Q: What does r2SCAN give for chalcopyrite silver thioaluminate (+1.2% biaxial strain in the (001) plane)?
A: The atomic volume is 21.3 A^3/atom.
Experiment gives unstrained AgAlS2 (I-42d) a volume of 20.80 Å³/atom (diffraction).